Simulation summary

Compound	Space group	Case	lab value	Functional	Remark	Atomic volume [Å3/atom]
orthorhombic ordered Nb2Co2In0.5Ga0.5	Pmc21, #26	2 + 2 superlattice	-	MACE-MPA-0 (machine-learned potential)	-	15.0
tetragonal Fe-Pt-Co compound Fe2Pt3Co	P4/mmm, #123	-	-	r2SCAN meta-GGA	-	13.7
tetragonal silver copper gold bromide (AgCuAuBr4)	I-4, #82	-	-	GFN1-xTB (tight binding)	doubtful: it relaxed to a cell whose proportions differ from the given one's by over 8%	31.1
orthorhombic CoSeS	Pmn21, #31	-	-	MACE-MPA-0 (machine-learned potential)	-	15.4
MgPbP2	I-42d	-	-	DFT (PBEsol)	-	26.2
orthorhombic strontium copper silicide (SrCuSi2)	Cmcm, #63	-	-	DFT (PBEsol)	-	18.6
orthorhombic ordered Sn0.5Si0.5O2	Cmmm, #65	-	-	rigid-ion Morse (force field)	-	10.1
Gd2NiZn3	Pmm2	-	-	DFT (PBEsol)	-	18.9
VGe2	I4/mmm	-	-	DFT (PBEsol)	-	14.3
hexagonal yttrium silver germanide (YAgGe)	P63/mmc, #194	-	-	r2SCAN meta-GGA	-	21.3
rhombohedral Sc2GeTe	R-3m, #166	-	-	r2SCAN meta-GGA	-	23.5
tetragonal Mg-La-Co-Cd compound MgLa2CoCd	P4/mmm, #123	-	-	r2SCAN meta-GGA	-	27.3
BaTaO3	Pm-3m	-	-	DFT (PBEsol)	-	13.5
tetragonal ordered K0.5Na0.5NbO3	P4mm, #99	2 + 2 superlattice	-	r2SCAN meta-GGA	-	12.7
Pb2SeS	P4/mmm	1 + 1 superlattice	-	r2SCAN+rVV10	-	27.6
Mn4FeCoGe2	P-4m2	1 + 1 superlattice	-	r2SCAN meta-GGA	doubtful: the run may have ended in a false, metastable or unconverged electronic or spin state	12.9
tetragonal ZnSiAsP	P-4, #81	2 + 2 superlattice	-	r2SCAN meta-GGA	-	20.1
MgNbCo2	Fm-3m	-	-	r2SCAN meta-GGA	-	13.7
hexagonal In-Sn compound InSn	P-6m2, #187	1 + 1 superlattice	-	DFT-LDA	-	25.0
trigonal Rh-Fe-Ir compound Rh6FeIr	P-3m1, #164	2 + 2 superlattice	-	MACE-MPA-0 (machine-learned potential)	-	14.0
Ir3NiAu	P2/m	1 + 1 superlattice	-	DFT (PBEsol)	-	14.0
γ′-NbCo3	-	-	-	r2SCAN meta-GGA	-	11.7
tetragonal W-Ru-Ag compound W2RuAg	P4/mmm, #123	-	-	PET-MAD-S 1.6 (machine-learned potential)	-	15.2
tetragonal dimanganese boride (Mn2B)	I4/mcm, #140	-	volume 9.29 Å³/atom (diffraction)	DFT (PBEsol)	-	8.5